DFT results

According to r2SCAN+rVV10, P₃STe₂Y₆ (C2/m) has a calculated E_gap of 0.0 eV.

According to r2SCAN+D3(BJ), beta-vanadium(V) oxide (P2₁/m) (under biaxial strain of +1.2% in the (001) plane) has a maximum first-shell bond length around oxygen of 1.885 Å and a lattice strain Δd/d0 of the (001) planes of -1.327 %.

At the PBEsol level, Al₂CuISe₃ (Cm) (remark: doubtful) shows a mean electronic dielectric constant ε∞ of 6.862 and a polarization-averaged long-wavelength refractive index of 2.620.

At the PBEsol level, CaNiSn (P4/nmm) shows a DOS within ~0.2 eV of EF of 0.724 states/eV per atom.

According to PBEsol+D3(BJ), InAl4PAs4 (R3m) (remark: doubtful: it includes the strain energy of another functional's geometry) has an E_f of -0.3 eV/atom.

Measurements on unstrained Ni2B (I4/mcm) find a volume of 8.82 Å³/atom (diffraction). At the HSE06 level, Ni2B (I4/mcm) (+1.2% uniaxial strain along [001]) shows an average volume per atom of 9 Å^3/atom.

According to HSE06, AsB₂P (P4̄m2) (SL with (m, n) = (3, 3)) has a calculated E_gap of 1.7 eV.

According to r2SCAN+D4, K₄Sb₂Zn (R3̄m) (under biaxial strain of -1% in the (101̄0) plane) has a strain energy Es of 0.875 meV atom⁻¹ and an average in-plane stress (σxx + σyy)/2 (tensile > 0) of -0.337 GPa.

At the rMS-RPBEl level, IrMn₃ (Pm3̄m) (remark: doubtful) shows an average volume per atom of 12 Å^3/atom.

At the LDA level, Br₂CdClCs (P2₁/m) (remark: doubtful: it includes the strain energy of another functional's geometry) shows an E_f of -1.5 eV/atom.

According to r2SCAN, Sn₃Tl₇ (C2/m) has an E_f of 0.1 eV/atom.

According to HSE06, Au₂BaGa₂ (I4/mmm) (uniaxially strained by +2.25% along [001], zero transverse strain) (remark: without LO-TO splitting) has a top zone-centre optical mode of 156 cm⁻¹.

At the PBEsol level, AlCdSbSe (R3m) shows a softest optical mode frequency at q = 0 (negative if unstable) of 40.99 cm⁻¹.

According to HSE06, AlF₆LiRb₂ (P3̄m1) ((112̄0)-plane biaxial strain: -3%, cell clamped out of plane) has a calculated E_gap of 9.5 eV.

Experiment gives Fe2B (I4/mcm) an ordered moment of 1.9 μB (tetragonal CuAl2-type, for Fe). At the HSEsol level, tetragonal Fe2B (I4/mcm) shows a DOS within ~0.4 eV of EF of 0.311 states/eV per atom, a spin polarisation of the electronic states near the Fermi level of -22.46 % and a largest atomic spin magnetic moment of 2.825 μB.

At the LDA level, lanthanum disulfide (C2/m) shows a calculated E_gap of 1.6 eV.

According to PET-OMat-S (machine-learned potential), Ir2CuTa (Fm-3m) has an E_f of -0.4 eV/atom.

At the PET-OMat-S (machine-learned potential) level, Au₄NbV₃ (I4/mmm) shows a vt (polycrystal) of 2.009 km/s and a Debye characteristic temperature from elastic data of 265.1 K.

According to r2SCAN, CuPS3 (P42/mnm) (at 8 GPa) has a total (electronic + ionic) dielectric constant of 10.

At the optB88-vdW level, GeSi₁₁ (P3m1) (remark: doubtful: it includes the strain energy of another functional's geometry) shows an E_f of 0.0 eV/atom.

In the lab, CaClF (P4/nmm) shows a volume of 17.23 Å³/atom (diffraction). At the rVV10 level, CaClF (R3̄m) shows an average volume per atom of 20 Å^3/atom.

At the HISS level, Ir4Co (R-3m) shows a magnetic moment of 0.4 μB/atom.

At the HISS level, BaO₂Sc₂ (I4/mmm) shows a softest optical mode frequency at q = 0 (negative if unstable) of 48.89 cm⁻¹.

At the PBEsol+DMFT level, MoN₂RuV₂ (C2) shows a highest long-lived on-site d-electron moment in the paramagnetic (PM) phase of 0.169 μB, a largest instantaneous d-shell magnetic moment of 1.776 μB and a mass enhancement m*/m of 1.235.

According to PET-OMat-S+D3(BJ) (machine-learned potential), ordered SrCaMgAs₁.₅P₀.₅ (Cm) has an isotropic shear modulus μ (Hill approximation) of 32.85 GPa, a VRH-averaged elastic modulus E of 79.83 GPa, a maximum zone-centre phonon frequency ω_max of the modelled cell of 308.1 cm⁻¹, a ΔH_mix relative to SrCaMgP₂ (Cmc21) and SrCaMgAs₂ (Cmc21) of 0.823 meV atom⁻¹, a Poisson's ratio (Hill) of 0.215 and an aggregate compressional wave velocity VP of 4.946 km/s.

At the r2SCAN level, Pt₂ScZn (I4/mmm) (-1.5% strain applied along the [100] axis) shows a DOS within ~0.2 eV of EF of 0.277 states/eV per atom, an avg. Fermi velocity vF of 7.801 10⁵ m/s, a strain energy Es of 1.553 meV atom⁻¹ and a longitudinal stress in uniaxial tension (+) or compression (−) of -1.975 GPa.

At the r2SCAN level, TaH (Cccm) shows an average volume per atom of 10 Å^3/atom.

According to PBEsol, Hf2Pt2GeSn (R3m) has an average volume per atom of 20 Å^3/atom.

At the LDA level, Pt₃S₂Se₄ (Cm) (remark: doubtful: it includes the strain energy of another functional's geometry) shows an E_f of -0.4 eV/atom.

At the HSE06 level, Al₆AsP₂Sb₃ (P3m1) ((112̄0)-plane biaxial strain: +3%, cell clamped out of plane) shows a calculated smallest direct gap of 0.766 eV, a strain energy Es of 22.29 meV atom⁻¹ and an average in-plane stress (σxx + σyy)/2 (tensile > 0) of 4.406 GPa.

At the SG4 level, Ag₂YZn₂ (I4/mmm) shows an E_f of -0.2 eV/atom.

According to PBEsol, Al₂CuPt₂ (P3m1) (remark: without LO-TO splitting) has a top zone-centre optical mode of 355 cm⁻¹.